Computed values

CrNiTe2 [Imm2] / SevenNet-l3i5 (machine-learned potential) / ΔEf: -0.14 eV per atom
Mg-Y-Lu compound Mg2YLu3 [#5] / PET-MAD-S 1.6 (machine-learned potential) / ΔEf: 0.05 eV per atom
Li4NF [#88] / PET-MAD-S 1.6 (machine-learned potential) / ΔEf: -1.35 eV per atom
Au-Cu-Al compound AuCuAl4 [#97] / DFT (PBEsol) / ΔEf: -0.21 eV per atom
ordered Sc0.5Al0.5N [#156] / PET-MAD-S 1.6 (machine-learned potential) / ΔEf: -1.69 eV per atom
Hf2Y2O7 pyrochlore / PW91 (remark: doubtful: it includes the strain energy of another functional's geometry) / ΔEf: -3.65 eV per atom
Y2Sc6AlInN10 [P1] / DFT (PBEsol) (remark: doubtful: it includes the strain energy of another functional's geometry) / ΔEf: -1.65 eV per atom
Pt-Ni-Cu compound PtNiCu2 [#8] / BLYP (remark: doubtful: it includes the strain energy of another functional's geometry) / ΔEf: 0.01 eV per atom
L12 Pt3Mn / PW91 (remark: doubtful: it includes the strain energy of another functional's geometry) / ΔEf: -0.38 eV per atom
Sc3AlN4 [R-3m] / DFT (PBE) (remark: doubtful: it includes the strain energy of another functional's geometry) / ΔEf: -1.71 eV per atom
iron cobalt silicide FeCoSi4 [#166] / DFT (PBE) / ΔEf: -0.37 eV per atom
tin scandium telluride Sn2Sc2Te5 [#8] / PET-MAD-S 1.6 (machine-learned potential) / ΔEf: -0.87 eV per atom
RbBSe3 [#14] / DFT (PBE) (remark: doubtful: it includes the strain energy of another functional's geometry) / ΔEf: -0.62 eV per atom
WMoTe4 [P-6m2] / rev-vdW-DF2 / ΔEf: -0.15 eV per atom
pyrite-type OsSe2 / DFT (PBE) (remark: doubtful: it includes the strain energy of another functional's geometry) / ΔEf: -0.16 eV per atom; vs experiment: formation enthalpy = -136 kJ/mol (powder, 298 K, torsion effusion decomposition pressures)
BaSrHfTiO6 [Pmmm] / r2SCAN meta-GGA / ΔEf: -3.58 eV per atom